Simulation summary

Within DFT-HSE06, Al4AsInSb4 (space group R3m, rhombohedral) (+0.75% uniaxial strain along [11-20]) is found to have a calculated bandgap of 0.5 eV. Within PET-OMAD-S (machine-learned potential), NbTaW2 (space group Fm-3m, cubic) is found to have a vL (polycrystal) of 4.347 km/s, an aggregate shear-wave velocity VS of 1.929 km/s and a Debye temperature from elastic wave velocities of 254.4 K. Within HSE06+D3, SiBr4 (space group I-42m) is found to have a calculated bandgap of 5.5 eV. C3Si2Ti (space group P3m1, trigonal) was studied in DFT-HSE06, where its calculated minimum direct band gap equals 1.853 eV. Within SCAN, NbTiZn2 (space group P4/mmm, tetragonal) (remark: doubtful: it includes the strain energy of another functional's geometry) is found to have a ΔEf of -0.2 eV/atom. B2Mo (space group P63/mmc, hexagonal) (on the lattice of CrB2) was studied in DFT-r2SCAN, where its average distance from each atom to its closest neighbor equals 1.845 Å and its average distance from the Mo site to its 10 nearest neighbors equals 2.191 Å. BaGaInS4 (space group P4/nbm, tetragonal) was studied in LMBJ, where its electron effective mass m* equals 0.48 m_0. Ca2V2O7 (space group P-1) (+1.5% uniaxial strain along [010]) was studied in DFT-r2SCAN, where its calculated bandgap equals 3.2 eV. Experimentally, unstrained Ca2V2O7 (P-1) has a band gap of 2.67 eV (powder, UV-visible absorption edge).